First-principles data

## InNaSb4 (space group F222, orthorhombic)
r²SCAN+rVV10 results
mean atomic volume: 34.1 A^3/atom

## AlBHfO5 (space group C2/c, monoclinic)
HSE06 results
calculated band gap Eg: 5.77 eV

## K8Sb4Sn (space group Fd-3m, cubic)
r²SCAN results
ρ: 2.79 g/cc
ΔE vs. competing phases: -32 meV/atom
cohesion energy: 2.15 eV per atom

## BiThNSe2 (space group P4/nmm), temperature: 600, bands: hse06, carriers: electrons, doping: 19
perturbation theory (r²SCAN) results
ε∞ used in AMSET: 16.7

## ZrI2 (space group P63/mmc)
HSEsol results
mean atomic volume: 30.3 A^3/atom
measured: ZrI2 (P21/m): volume = 31.61 Å³/atom (diffraction)

## GeMn2O8Zn2 (space group C2/m, monoclinic)
HSE06 results
calculated band gap Eg: 2.58 eV

## C2IrK2 (space group P-3m1, trigonal)
r²SCAN results
calculated band gap Eg: 0.00 eV

## Cs2Au2Cd (space group Immm)
r²SCAN+rVV10 results
heat of formation: -0.23 eV per atom

## NaCaTi2W2FeCo3As6 (space group Pm), temperature: 300
Boltzmann equation in r²SCAN results
average lattice thermal conductivity at 300 K from the Boltzmann transport equation with r2SCAN: 8.09 W/(m·K)
lattice thermal conductivity along the least conductive direction at 300 K (r2SCAN): 2.47 W/(m·K)
κL,max/κL,min (r2SCAN, 300 K): 4.6
mean relative phonon linewidth at 300 K (r2SCAN): 0.7 %
relative coherence contribution to the lattice thermal conductivity at 300 K (BTE, r2SCAN): 2.52 %

## N4W2Zr (space group Pnnm, orthorhombic)
r²SCAN results
heat of formation: -1.07 eV per atom

## Cu3GaTe2I2 (space group P-4m2)
r²SCAN results
ρ: 5.83 g/cc
ΔE vs. competing phases: 30 meV/atom
cohesion energy: 2.96 eV per atom

## Fe5Co5Al6Si4 (space group I-4)
PBEsol results
room-temperature resistivity: 3.2 uOhm cm

## monoclinic calcium gallate
HSE06 results
HSE06 electron DOS mass: 0.38 m_e
HSE06 Fermi surface complexity factor for electrons: 1
smallest principal electron effective mass (HSE06): 0.37 m_e
me* (HSE06, heaviest direction): 0.41 m_e
minimum vertical separation between the two lowest conduction bands near the CBM (HSE06): 1.7 eV
assured Nv*K* for electrons (HSE06): 1

## scandium niobate (ScNbO4) (space group P2_12_12, orthorhombic)
DD-RSH-CAM with spin-orbit coupling results
calculated band gap Eg: 4.89 eV
measured: ScNbO4 (monoclinic wolframite-type, P2/c): band gap = 4.8 eV (powder, UV-vis diffuse reflectance)

## CaN2O2Y3 (space group I4/mmm, tetragonal)
r²SCAN results
heat of formation: -2.56 eV per atom

## Ge2N4Si (space group P2_1/m, monoclinic)
HSE06 results
calculated Eg (direct): 4.49 eV
calculated band gap including spin-orbit coupling: 4.43 eV

## Ca2LaNdO4 (space group Imma)
r²SCAN results
remark: 4f moments left out
net magnetic moment μ: 0.00 Bohr magnetons per atom

## Al4Ge3Os8Si6 (space group C2/c, monoclinic), temperature: 300
Boltzmann equation in PET-MAD, on a structure that the potential relaxed and DFT didn't results
wave-like tunneling fraction of κL at 300 K from the Boltzmann transport equation with a machine learning potential: 20.50 %
four-phonon scattering rate normalized to the total rate for heat-carrying phonons at 300 K (BTE with MLP force constants): 8.4 %
phonon mean free path at 50% cumulative lattice thermal conductivity at 300 K (BTE, machine-learning potential): 13.5 nm
lattice thermal conductivity κa at 300 K (Boltzmann transport, ML potential): 2.15 W/(m·K)
b-axis lattice thermal conductivity at 300 K (machine-learned interatomic potential, phonon BTE): 2.48 W/(m·K)
c-axis lattice thermal conductivity at 300 K from the Boltzmann transport equation with a machine-learned potential: 1.99 W/(m·K)

## silicon diphosphide (SiP2) (space group Pnma, orthorhombic), temperature: 300
HSE06 results
κL along the highest-κL direction (BTE, HSE06, 300 K): 75.45 W/(m·K)
isotropic average of κl at 300 K in the absence of isotopic disorder (HSE06 Boltzmann transport calculation): 40.25 W/(m·K)
four-phonon scattering rate normalized to the total rate for heat-carrying phonons at 300 K (BTE at the HSE06 level): 6.0 %
phonon mean-free-path at a normalised accumulated thermal conductivity of 0.5 at 300 K (Peierls–Boltzmann equation, HSE06): 156.2 nm
a-axis lattice thermal conductivity at 300 K (BTE, HSE06): 21.66 W/(m·K)
κL along b at 300 K (BTE, HSE06): 75.45 W/(m·K)

## As7InSe12 (space group Pmc2_1, orthorhombic)
r²SCAN+rVV10 results
ρ: 5.19 g/cc
ΔE vs. competing phases: 52 meV/atom
cohesion energy: 2.98 eV per atom

## Al2Ga2InSb5 (space group C2, monoclinic), carriers: holes
full matrix elements in PBEsol, on HSE06's bands results
hole mobility calculated with full matrix elements: 700 cm² V⁻¹ s⁻¹

## In3MgP5Sn (space group P1, triclinic)
r²SCAN+rVV10 results
mean atomic volume: 25.2 A^3/atom

## AlCsGeSn4 (space group Fdd2, orthorhombic)
r²SCAN results
net magnetic moment μ: 0.00 Bohr magnetons per atom

## CaPt2AuB (space group Pmm2)
r²SCAN results
bulk modulus: 147 GPa